Simulation summary

[r²SCAN] Th3P4-type Th3Sb4, temperature: 300: lattice thermal conductivity in its best direction at 300 K by the Boltzmann equation in r2SCAN = 2.81 W/(m K), mean lattice thermal conductivity with one isotope of each element at 300 K by the Boltzmann equation in r2SCAN = 2.82 W/(m K), share of the heat-carrying phonons' scattering that is by four-phonon collisions at 300 K by the Boltzmann equation in r2SCAN = 5.0 %, free path beyond which half of the heat is carried at 300 K by the Boltzmann equation in r2SCAN = 29.9 nm, lattice thermal conductivity along a at 300 K by the Boltzmann equation in r2SCAN = 2.81 W/(m K), lattice thermal conductivity along b at 300 K by the Boltzmann equation in r2SCAN = 2.81 W/(m K) [observed: thermal conductivity 7.48 W/(m K)]
[r²SCAN] LiAlO2 [#122], temperature: 300: lattice thermal conductivity in its best direction at 300 K by the Boltzmann equation in r2SCAN = 37.68 W/(m K), mean lattice thermal conductivity with one isotope of each element at 300 K by the Boltzmann equation in r2SCAN = 30.65 W/(m K), share of the heat-carrying phonons' scattering that is by four-phonon collisions at 300 K by the Boltzmann equation in r2SCAN = 5.0 %, free path beyond which half of the heat is carried at 300 K by the Boltzmann equation in r2SCAN = 39.2 nm, lattice thermal conductivity along a at 300 K by the Boltzmann equation in r2SCAN = 26.32 W/(m K), lattice thermal conductivity along b at 300 K by the Boltzmann equation in r2SCAN = 26.32 W/(m K) [observed: LiAlO2 (P41212): thermal conductivity 13.5 W/(m K) (300 K, experimental value quoted from Ortiz et al.)]
[r²SCAN] Be4SiO6 [#21], temperature: 300: lattice thermal conductivity in its best direction at 300 K by the Boltzmann equation in r2SCAN = 96.55 W/(m K), mean lattice thermal conductivity with one isotope of each element at 300 K by the Boltzmann equation in r2SCAN = 90.86 W/(m K), share of the heat-carrying phonons' scattering that is by four-phonon collisions at 300 K by the Boltzmann equation in r2SCAN = 1.7 %, free path beyond which half of the heat is carried at 300 K by the Boltzmann equation in r2SCAN = 110.7 nm, lattice thermal conductivity along a at 300 K by the Boltzmann equation in r2SCAN = 86.46 W/(m K), lattice thermal conductivity along b at 300 K by the Boltzmann equation in r2SCAN = 96.55 W/(m K)
[r²SCAN] Cs2Co2PtTe6 [#14], temperature: 300: lattice thermal conductivity in its best direction at 300 K by the Boltzmann equation in r2SCAN = 1.16 W/(m K), mean lattice thermal conductivity with one isotope of each element at 300 K by the Boltzmann equation in r2SCAN = 0.85 W/(m K), share of the heat-carrying phonons' scattering that is by four-phonon collisions at 300 K by the Boltzmann equation in r2SCAN = 9.0 %, free path beyond which half of the heat is carried at 300 K by the Boltzmann equation in r2SCAN = 9.5 nm, lattice thermal conductivity along a at 300 K by the Boltzmann equation in r2SCAN = 0.45 W/(m K), lattice thermal conductivity along b at 300 K by the Boltzmann equation in r2SCAN = 0.96 W/(m K)
[r2SCAN+rVV10] Sr2SbI [#166], temperature: 300: lattice thermal conductivity in its best direction at 300 K by the Boltzmann equation in r2SCAN = 1.33 W/(m K), mean lattice thermal conductivity with one isotope of each element at 300 K by the Boltzmann equation in r2SCAN = 1.23 W/(m K), share of the heat-carrying phonons' scattering that is by four-phonon collisions at 300 K by the Boltzmann equation in r2SCAN = 15.9 %, free path beyond which half of the heat is carried at 300 K by the Boltzmann equation in r2SCAN = 12.8 nm, lattice thermal conductivity along a at 300 K by the Boltzmann equation in r2SCAN = 1.33 W/(m K), lattice thermal conductivity along b at 300 K by the Boltzmann equation in r2SCAN = 1.33 W/(m K)
[r²SCAN] ScV(BO3)2 [#148], temperature: 300 (remark: without scattering by spins): lattice thermal conductivity in its best direction at 300 K by the Boltzmann equation in r2SCAN = 20.43 W/(m K), mean lattice thermal conductivity with one isotope of each element at 300 K by the Boltzmann equation in r2SCAN = 19.82 W/(m K), lattice thermal conductivity along a at 300 K by the Boltzmann equation in r2SCAN = 20.43 W/(m K), lattice thermal conductivity along b at 300 K by the Boltzmann equation in r2SCAN = 20.43 W/(m K), lattice thermal conductivity along c at 300 K by the Boltzmann equation in r2SCAN = 18.11 W/(m K)
[r²SCAN] hexagonal CdTe, temperature: 300: lattice thermal conductivity in its best direction at 300 K by the Boltzmann equation in r2SCAN = 5.09 W/(m K), mean lattice thermal conductivity with one isotope of each element at 300 K by the Boltzmann equation in r2SCAN = 4.83 W/(m K), share of the heat-carrying phonons' scattering that is by four-phonon collisions at 300 K by the Boltzmann equation in r2SCAN = 30.6 %, free path beyond which half of the heat is carried at 300 K by the Boltzmann equation in r2SCAN = 112.7 nm, lattice thermal conductivity along a at 300 K by the Boltzmann equation in r2SCAN = 4.61 W/(m K), lattice thermal conductivity along b at 300 K by the Boltzmann equation in r2SCAN = 4.61 W/(m K) [observed: CdTe (F-43m): thermal conductivity 7.5 W/(m K) (300 K)]
[r²SCAN] Cs4RbSiBiAs2 [P21/m], temperature: 300: lattice thermal conductivity in its best direction at 300 K by the Boltzmann equation in r2SCAN = 0.30 W/(m K), mean lattice thermal conductivity with one isotope of each element at 300 K by the Boltzmann equation in r2SCAN = 0.23 W/(m K), share of the heat-carrying phonons' scattering that is by four-phonon collisions at 300 K by the Boltzmann equation in r2SCAN = 20.1 %, free path beyond which half of the heat is carried at 300 K by the Boltzmann equation in r2SCAN = 5.4 nm, lattice thermal conductivity along a at 300 K by the Boltzmann equation in r2SCAN = 0.17 W/(m K), lattice thermal conductivity along b at 300 K by the Boltzmann equation in r2SCAN = 0.30 W/(m K)
[r2SCAN+rVV10] ReF4 [#139], temperature: 300 (remark: without scattering by spins): lattice thermal conductivity in its best direction at 300 K by the Boltzmann equation in r2SCAN = 10.09 W/(m K), mean lattice thermal conductivity with one isotope of each element at 300 K by the Boltzmann equation in r2SCAN = 7.66 W/(m K), lattice thermal conductivity along a at 300 K by the Boltzmann equation in r2SCAN = 10.09 W/(m K), lattice thermal conductivity along b at 300 K by the Boltzmann equation in r2SCAN = 10.09 W/(m K), lattice thermal conductivity along c at 300 K by the Boltzmann equation in r2SCAN = 2.77 W/(m K)
[r²SCAN] Sn3Ge [I-42d], temperature: 300 (remark: without scattering by electrons; metallic, and in good metals electrons carry most of the heat; the lattice part leaves out scattering by electrons, so may be too high): lattice thermal conductivity in its best direction at 300 K by the Boltzmann equation in r2SCAN = 17.60 W/(m K), mean lattice thermal conductivity with one isotope of each element at 300 K by the Boltzmann equation in r2SCAN = 18.03 W/(m K), lattice thermal conductivity along a at 300 K by the Boltzmann equation in r2SCAN = 17.60 W/(m K), lattice thermal conductivity along b at 300 K by the Boltzmann equation in r2SCAN = 17.60 W/(m K), lattice thermal conductivity along c at 300 K by the Boltzmann equation in r2SCAN = 16.98 W/(m K)
[r²SCAN] LaCuO2 [#194], temperature: 300: lattice thermal conductivity in its best direction at 300 K by the Boltzmann equation in r2SCAN = 16.13 W/(m K), mean lattice thermal conductivity with one isotope of each element at 300 K by the Boltzmann equation in r2SCAN = 13.90 W/(m K), share of the heat-carrying phonons' scattering that is by four-phonon collisions at 300 K by the Boltzmann equation in r2SCAN = 13.1 %, free path beyond which half of the heat is carried at 300 K by the Boltzmann equation in r2SCAN = 128.5 nm, lattice thermal conductivity along a at 300 K by the Boltzmann equation in r2SCAN = 12.71 W/(m K), lattice thermal conductivity along b at 300 K by the Boltzmann equation in r2SCAN = 12.71 W/(m K)
[r²SCAN] Si3N4 [P3], temperature: 300: lattice thermal conductivity in its best direction at 300 K by the Boltzmann equation in r2SCAN = 134.30 W/(m K), mean lattice thermal conductivity with one isotope of each element at 300 K by the Boltzmann equation in r2SCAN = 123.69 W/(m K), share of the heat-carrying phonons' scattering that is by four-phonon collisions at 300 K by the Boltzmann equation in r2SCAN = 1.2 %, free path beyond which half of the heat is carried at 300 K by the Boltzmann equation in r2SCAN = 728.9 nm, lattice thermal conductivity along a at 300 K by the Boltzmann equation in r2SCAN = 114.88 W/(m K), lattice thermal conductivity along b at 300 K by the Boltzmann equation in r2SCAN = 114.88 W/(m K) [observed: Si3N4 (P63/m): thermal conductivity 69 W/(m K) (in the basal plane, 300 K)]
[r²SCAN] HoYO2(O2) [Cm], temperature: 300: lattice thermal conductivity in its best direction at 300 K by the Boltzmann equation in r2SCAN = 17.16 W/(m K), mean lattice thermal conductivity with one isotope of each element at 300 K by the Boltzmann equation in r2SCAN = 15.40 W/(m K), share of the heat-carrying phonons' scattering that is by four-phonon collisions at 300 K by the Boltzmann equation in r2SCAN = 3.5 %, free path beyond which half of the heat is carried at 300 K by the Boltzmann equation in r2SCAN = 48.7 nm, lattice thermal conductivity along a at 300 K by the Boltzmann equation in r2SCAN = 17.03 W/(m K), lattice thermal conductivity along b at 300 K by the Boltzmann equation in r2SCAN = 16.24 W/(m K)
[r²SCAN] ordered Li3HfZr2.5Ti0.5Ni4In3Pb [#8], temperature: 300: lattice thermal conductivity in its best direction at 300 K by the Boltzmann equation in r2SCAN = 5.07 W/(m K), mean lattice thermal conductivity with one isotope of each element at 300 K by the Boltzmann equation in r2SCAN = 4.23 W/(m K), share of the heat-carrying phonons' scattering that is by four-phonon collisions at 300 K by the Boltzmann equation in r2SCAN = 3.0 %, free path beyond which half of the heat is carried at 300 K by the Boltzmann equation in r2SCAN = 81.6 nm, lattice thermal conductivity along a at 300 K by the Boltzmann equation in r2SCAN = 3.92 W/(m K), lattice thermal conductivity along b at 300 K by the Boltzmann equation in r2SCAN = 5.07 W/(m K)
[r²SCAN] trirutile Al2TeO6, temperature: 300, grain: 20: lattice thermal conductivity in its best direction at 300 K by the Boltzmann equation in r2SCAN = 35.70 W/(m K), mean lattice thermal conductivity with one isotope of each element at 300 K by the Boltzmann equation in r2SCAN = 33.75 W/(m K), share of the heat-carrying phonons' scattering that is by four-phonon collisions at 300 K by the Boltzmann equation in r2SCAN = 1.7 %, free path beyond which half of the heat is carried at 300 K by the Boltzmann equation in r2SCAN = 96.8 nm, lattice thermal conductivity along a at 300 K by the Boltzmann equation in r2SCAN = 31.06 W/(m K), lattice thermal conductivity along b at 300 K by the Boltzmann equation in r2SCAN = 31.06 W/(m K)
[r2SCAN+rVV10] Ba3Ag2Si2Te8 [#122], temperature: 300: lattice thermal conductivity in its best direction at 300 K by the Boltzmann equation in r2SCAN = 0.36 W/(m K), mean lattice thermal conductivity with one isotope of each element at 300 K by the Boltzmann equation in r2SCAN = 0.37 W/(m K), share of the heat-carrying phonons' scattering that is by four-phonon collisions at 300 K by the Boltzmann equation in r2SCAN = 12.5 %, free path beyond which half of the heat is carried at 300 K by the Boltzmann equation in r2SCAN = 24.5 nm, lattice thermal conductivity along a at 300 K by the Boltzmann equation in r2SCAN = 0.36 W/(m K), lattice thermal conductivity along b at 300 K by the Boltzmann equation in r2SCAN = 0.36 W/(m K)